compound & space group & system & measured & theory & remark & result \\
\hline
ZnTe & - & temperature: 300 & thermal conductivity = 0.18 W/(cm K), or 18 W/(m K) (300 K, lattice part) & Boltzmann equation in r²SCAN+rVV10 & - & isotropically averaged lattice contribution to the thermal conductivity at room temperature (vdW-corrected r2SCAN) 20.56 W m⁻¹ K⁻¹; lowest directional κL at room temperature (r2SCAN, phonon BTE) 20.56 W m⁻¹ K⁻¹; max-to-min anisotropy ratio of the phonon thermal conductivity at room temperature from r²SCAN BTE calculations 1.00; mean ratio of phonon line width to phonon frequency at room temperature (DFT-BTE, r2SCAN) 1.10 %; off-diagonal share of the lattice thermal conductivity at room temperature from r2SCAN Boltzmann transport 1.00 % \\
Cu3SbSe4 & I-42m, no. 121 & temperature: 300 & thermal conductivity = 3.11 W/(m K) (polycrystal, 300 K, laser flash) & Boltzmann equation in r²SCAN+rVV10 & without scattering by electrons & isotropically averaged lattice contribution to the thermal conductivity at room temperature (vdW-corrected r2SCAN) 4.72 W m⁻¹ K⁻¹; lowest directional κL at room temperature (r2SCAN, phonon BTE) 4.12 W m⁻¹ K⁻¹; max-to-min anisotropy ratio of the phonon thermal conductivity at room temperature from r²SCAN BTE calculations 1.22 \\
Pr3GaTe2 & C2/m & temperature: 300 & - & Boltzmann equation in r²SCAN+rVV10 & without scattering by electrons; metallic, and in good metals electrons carry most of the heat; the lattice part leaves out scattering by electrons, so may be too high & isotropically averaged lattice contribution to the thermal conductivity at room temperature (vdW-corrected r2SCAN) 12.2 W m⁻¹ K⁻¹; lowest directional κL at room temperature (r2SCAN, phonon BTE) 11.15 W m⁻¹ K⁻¹; max-to-min anisotropy ratio of the phonon thermal conductivity at room temperature from r²SCAN BTE calculations 1.19 \\
ZnInAsTe & Pmn21, no. 31 & temperature: 300 & - & Boltzmann equation in r²SCAN+rVV10 & - & isotropically averaged lattice contribution to the thermal conductivity at room temperature (vdW-corrected r2SCAN) 11.53 W m⁻¹ K⁻¹; lowest directional κL at room temperature (r2SCAN, phonon BTE) 10.67 W m⁻¹ K⁻¹; max-to-min anisotropy ratio of the phonon thermal conductivity at room temperature from r²SCAN BTE calculations 1.22; mean ratio of phonon line width to phonon frequency at room temperature (DFT-BTE, r2SCAN) 1.31 %; off-diagonal share of the lattice thermal conductivity at room temperature from r2SCAN Boltzmann transport 0.70 % \\
GaAlSb2 & I-42d & temperature: 300 & - & Boltzmann equation in r²SCAN+rVV10 & - & isotropically averaged lattice contribution to the thermal conductivity at room temperature (vdW-corrected r2SCAN) 42.11 W m⁻¹ K⁻¹; lowest directional κL at room temperature (r2SCAN, phonon BTE) 40.07 W m⁻¹ K⁻¹; max-to-min anisotropy ratio of the phonon thermal conductivity at room temperature from r²SCAN BTE calculations 1.08; mean ratio of phonon line width to phonon frequency at room temperature (DFT-BTE, r2SCAN) 0.43 %; off-diagonal share of the lattice thermal conductivity at room temperature from r2SCAN Boltzmann transport 0.36 % \\
tetragonal ZrOS & P4/nmm, no. 129 & temperature: 300 & - & Boltzmann equation in r²SCAN+rVV10 & - & isotropically averaged lattice contribution to the thermal conductivity at room temperature (vdW-corrected r2SCAN) 17.9 W m⁻¹ K⁻¹; lowest directional κL at room temperature (r2SCAN, phonon BTE) 11.83 W m⁻¹ K⁻¹; max-to-min anisotropy ratio of the phonon thermal conductivity at room temperature from r²SCAN BTE calculations 1.77; mean ratio of phonon line width to phonon frequency at room temperature (DFT-BTE, r2SCAN) 0.85 %; off-diagonal share of the lattice thermal conductivity at room temperature from r2SCAN Boltzmann transport 1.23 % \\
InSiS3 & R-3, no. 148 & temperature: 300 & - & Boltzmann equation in r²SCAN+rVV10 & - & isotropically averaged lattice contribution to the thermal conductivity at room temperature (vdW-corrected r2SCAN) 5.18 W m⁻¹ K⁻¹; lowest directional κL at room temperature (r2SCAN, phonon BTE) 2.22 W m⁻¹ K⁻¹; max-to-min anisotropy ratio of the phonon thermal conductivity at room temperature from r²SCAN BTE calculations 2.99; mean ratio of phonon line width to phonon frequency at room temperature (DFT-BTE, r2SCAN) 1.76 %; off-diagonal share of the lattice thermal conductivity at room temperature from r2SCAN Boltzmann transport 2.82 % \\
MgBe2Se3 & Cmc21, no. 36 & temperature: 300 & - & Boltzmann equation in r²SCAN+rVV10 & - & isotropically averaged lattice contribution to the thermal conductivity at room temperature (vdW-corrected r2SCAN) 19.57 W m⁻¹ K⁻¹; lowest directional κL at room temperature (r2SCAN, phonon BTE) 17.53 W m⁻¹ K⁻¹; max-to-min anisotropy ratio of the phonon thermal conductivity at room temperature from r²SCAN BTE calculations 1.18; mean ratio of phonon line width to phonon frequency at room temperature (DFT-BTE, r2SCAN) 0.50 %; off-diagonal share of the lattice thermal conductivity at room temperature from r2SCAN Boltzmann transport 1.00 % \\
Zn3BeTe4 & I-42m, no. 121 & temperature: 300 & - & Boltzmann equation in r²SCAN+rVV10 & - & isotropically averaged lattice contribution to the thermal conductivity at room temperature (vdW-corrected r2SCAN) 15.8 W m⁻¹ K⁻¹; lowest directional κL at room temperature (r2SCAN, phonon BTE) 15.17 W m⁻¹ K⁻¹; max-to-min anisotropy ratio of the phonon thermal conductivity at room temperature from r²SCAN BTE calculations 1.07; mean ratio of phonon line width to phonon frequency at room temperature (DFT-BTE, r2SCAN) 0.69 %; off-diagonal share of the lattice thermal conductivity at room temperature from r2SCAN Boltzmann transport 0.56 % \\
ZrSnSe4 & P-3m1, no. 164 & temperature: 300 & - & Boltzmann equation in r²SCAN+rVV10 & - & isotropically averaged lattice contribution to the thermal conductivity at room temperature (vdW-corrected r2SCAN) 7.1 W m⁻¹ K⁻¹; lowest directional κL at room temperature (r2SCAN, phonon BTE) 1.29 W m⁻¹ K⁻¹; max-to-min anisotropy ratio of the phonon thermal conductivity at room temperature from r²SCAN BTE calculations 7.72; mean ratio of phonon line width to phonon frequency at room temperature (DFT-BTE, r2SCAN) 1.73 %; off-diagonal share of the lattice thermal conductivity at room temperature from r2SCAN Boltzmann transport 1.62 % \\
GeSe & Cmcm, no. 63 & - & GeSe (Pnma): thermal conductivity = 1.57 W/(m K) (polycrystal, 94% dense, 300 K, laser flash) & Boltzmann equation in r²SCAN+D4 & without scattering by electrons & isotropically averaged lattice contribution to the thermal conductivity at room temperature (vdW-corrected r2SCAN) 5.5 W m⁻¹ K⁻¹; lowest directional κL at room temperature (r2SCAN, phonon BTE) 0.77 W m⁻¹ K⁻¹; max-to-min anisotropy ratio of the phonon thermal conductivity at room temperature from r²SCAN BTE calculations 11.73 \\
Cu2MgGeTe4 & I-4, no. 82 & temperature: 300 & - & Boltzmann equation in r²SCAN+rVV10 & - & isotropically averaged lattice contribution to the thermal conductivity at room temperature (vdW-corrected r2SCAN) 5.46 W m⁻¹ K⁻¹; lowest directional κL at room temperature (r2SCAN, phonon BTE) 5.19 W m⁻¹ K⁻¹; max-to-min anisotropy ratio of the phonon thermal conductivity at room temperature from r²SCAN BTE calculations 1.08; mean ratio of phonon line width to phonon frequency at room temperature (DFT-BTE, r2SCAN) 1.61 %; off-diagonal share of the lattice thermal conductivity at room temperature from r2SCAN Boltzmann transport 1.14 % \\